With GGA-PBEsol, we obtain for ordered Mg0.5Cd0.5Se (Pmc2_1) (remark: without LO-TO splitting) a highest Γ-point phonon frequency of 284 cm^-1.
Calculations on AlGa2ScN4 (Cmmm) (+3% equibiaxial strain in (010)) with PET-MAD-S 1.6 (machine-learned potential) (remark: without LO-TO splitting) yield a highest Γ-point phonon frequency of 712 cm^-1.
Calculations on HgBaSe2 (Amm2) (uniaxial [100] strain of +2%) with r²SCAN (remark: without LO-TO splitting) yield a highest Γ-point phonon frequency of 237 cm^-1.
With HSE, we obtain for Al2InAs2Sb (Pm) (remark: without LO-TO splitting) a highest Γ-point phonon frequency of 356 cm^-1.
With HSE, we obtain for MgCs2H4 (I4/mmm) (uniaxial [100] strain of +0.8%) (remark: without LO-TO splitting) a highest Γ-point phonon frequency of 1038 cm^-1.
In experiments on CrSi2 (P6422), the highest zone-centre phonon is 456 cm⁻¹ (single crystal, 295 K, circularly polarised Raman). With PET-OMat-S (machine-learned potential), we obtain for chromium disilicide (CrSi2) (Fddd) (remark: without LO-TO splitting) a highest Γ-point phonon frequency of 489 cm^-1.
Calculations on Li3NaB2F10 (C2/m) (+1% equibiaxial strain in (001)) with PET-OMat-S (machine-learned potential) (remark: without LO-TO splitting) yield a highest Γ-point phonon frequency of 1045 cm^-1.
Calculations on GaBrI2 (C2/m) (under 1.5 GPa) with PET-OMAD-S+D3(BJ) (machine-learned potential) (remark: without LO-TO splitting) yield a highest Γ-point phonon frequency of 282 cm^-1.
Calculations on ZrSi2CGe2 (Imm2) with GGA-PBEsol (remark: without LO-TO splitting) yield a highest Γ-point phonon frequency of 827 cm^-1.
Calculations on Zn4Mg3Se7 (R3) with PET-OMat-S (machine-learned potential) (remark: without LO-TO splitting) yield a highest Γ-point phonon frequency of 287 cm^-1.
Calculations on Ga2Zr6P (P-62m) with PET-MAD-S 1.6 (machine-learned potential) (remark: without LO-TO splitting) yield a highest Γ-point phonon frequency of 356 cm^-1.
With GGA-PBEsol, we obtain for CoIrSr2Si2 (P-4m2) (remark: without LO-TO splitting) a highest Γ-point phonon frequency of 416 cm^-1.
Calculations on MgKRbH4 (I4mm) (under 5 GPa) with GGA-PBEsol (remark: without LO-TO splitting) yield a highest Γ-point phonon frequency of 1372 cm^-1.
With PET-MAD-S 1.6+D3(BJ) (machine-learned potential), we obtain for LaFClI (R3m) (+1.5% biaxial strain in the (0001) plane, other dimensions held) (remark: without LO-TO splitting) a highest Γ-point phonon frequency of 276 cm^-1.
With GGA-PBEsol, we obtain for Ga2Al2PAs3 (Fmm2) (+0.75% biaxial strain in the (001) plane) (remark: without LO-TO splitting) a highest Γ-point phonon frequency of 408 cm^-1.
With SevenNet-0 (machine-learned potential), we obtain for CdAg2SiSSe3 (Cm) ((001) plane strained biaxially by +2%, remaining dimensions unchanged) (remark: without LO-TO splitting) a highest Γ-point phonon frequency of 428 cm^-1.